Calculated properties

1. InZnSbSe (space group R3m): SevenNet-l3i5 (machine-learned potential) volume 31 Å³ per atom
2. Rn (space group P63/mmc): LDA volume 55 Å³ per atom
3. InMoW2Se3 (space group P21/m): PBEsol volume 22 Å³ per atom
4. Ga5AlN5As (space group P3m1), at p = 3 GPa: r²SCAN+rVV10 volume 13 Å³ per atom
5. TaHf2S5Te (space group P3m1), (0001) plane strained biaxially by -0.8%: r²SCAN+D3(BJ) volume 22 Å³ per atom
6. TaCa2O3 (space group Immm), at p = 16 GPa: PBEsol volume 11 Å³ per atom
7. Co3PtNi2 (space group I41/amd), +2.4% biaxial strain in the (001) plane: PBEsol volume 11 Å³ per atom
8. rhombohedral selenium (space group R-3), at p = 1.5 GPa: rev-vdW-DF2 volume 24 Å³ per atom [observed: Se (R-3) at ambient pressure: volume = 27.51 Å³/atom (diffraction)]
9. Co2W (space group Fd-3m): r2SCAN volume 12 Å³ per atom
10. CoFeVTi (space group F-43m), (001) plane strained biaxially by +0.8%: MACE-MPA-0 (machine-learned potential) volume 13 Å³ per atom
11. Mg2HgCdSe4 (space group P3m1): PBEsol volume 27 Å³ per atom
12. ordered Hf0.2Ti0.8N (space group Immm), uniaxial [010] strain of -0.5%: PET-OMat-S (machine-learned potential) volume 10 Å³ per atom
13. Dy2FeRu3Si4 (space group C222): PBEsol volume 16 Å³ per atom
14. SnTi3 (space group Pm-3m): SevenNet-0 (machine-learned potential) volume 18 Å³ per atom
15. ZrGeO4 (space group I41/amd): r2SCAN volume 12 Å³ per atom [observed: ZrGeO4 (I41/a): volume = 10.41 Å³/atom (diffraction)]
16. In3NP2 (space group P3m1), (0001) plane strained biaxially by +1.6%: SevenNet-l3i5 (machine-learned potential) volume 23 Å³ per atom
17. Sn4Au4EuSr (space group P4mm): PBEsol volume 24 Å³ per atom
18. Pd3AgCu4In4 (space group P3m1): PBEsol volume 16 Å³ per atom
19. WCoCu (space group I4mm): r2SCAN volume 12 Å³ per atom
20. Ni2PdB (space group Cmcm), (001) plane strained biaxially by -0.5%: PBEsol volume 10 Å³ per atom
21. Pt5Co2Fe (space group Amm2): r2SCAN volume 14 Å³ per atom
22. Al4Pd5Mg (space group P4/mmm): r2SCAN volume 15 Å³ per atom
23. GeSn3 (space group Pmmn): GFN1-xTB (tight binding) volume 31 Å³ per atom
24. V2Hf3C2N3 (space group R3m): MACE-MPA-0 (machine-learned potential) volume 11 Å³ per atom